Simulation summary

compound	space group	case	measured	functional	calculated E_g (direct) [eV]
AlGaO3	Cm	+0.8% [001] uniaxial strain	AlGaO3 (alloy, R-3c): band gap 6.45 eV (film, XPS energy-loss onset)	HSEsol	5.088